DFT results

Li₂GeMoN₄ (I4̄, tetragonal), +2% (001) biaxial strain, out-of-plane dimension fixed by HSE06 -> calculated bandgap 2.8 eV
AlGaTe5 (I-4) by HSE06 -> calculated minimum direct band gap 2.062 eV
Au₃Zn (P6̄m2, hexagonal) by HSE06 -> average DOS within approximately ±0.2 eV of the Fermi level 0.235 states/eV per atom, mean Fermi speed 12.29 10⁵ m/s
2H-WSe₂, under uniaxial strain of +1% in the [112̄0] direction by rev-vdW-DF2 -> volume 21 Å³/atom; vs observed: unstrained WSe2 (P63/mmc): volume = 20.15 Å³/atom (diffraction)
Pt2Cu5Ni (I4/mmm), +2% biaxial strain in the (100) plane by PET-OMAD-S (machine-learned potential) (remark: without LO-TO splitting) -> highest optical phonon frequency at Γ 254 cm-1
Pt₂AuZn₃ (P4/mmm, tetragonal), under an applied pressure of 3 GPa by WC -> average DOS within approximately ±0.2 eV of the Fermi level 0.263 states/eV per atom
Cd₃Se₂Te (I4̄m2, tetragonal) by HSE06 -> volume 31 Å³/atom
TaIr₂Ni (P4/mmm, tetragonal) by PBEsol -> Debye characteristic temperature from elastic data 402.9 K
Ba₂Bi₂O₂TeS₂ (C2/m, monoclinic) by r2SCAN -> maximum zone-centre vibrational frequency of the computational cell 566.4 cm-1
CrCu5 (Cmmm) by PET-OMat-S (machine-learned potential) (remark: not the ground state) -> lowest zone-center optical phonon frequency (negative if imaginary) 145.2 cm-1
Ta₃ZrVN₅ (P3m1, trigonal), in the unit cell of Ta₃NbVN₅ by r2SCAN+SOC -> calculated bandgap 0.0 eV
ordered SnSe₀.₅Te₀.₅ (Pmm2, orthorhombic) by WC -> volume 29 Å³/atom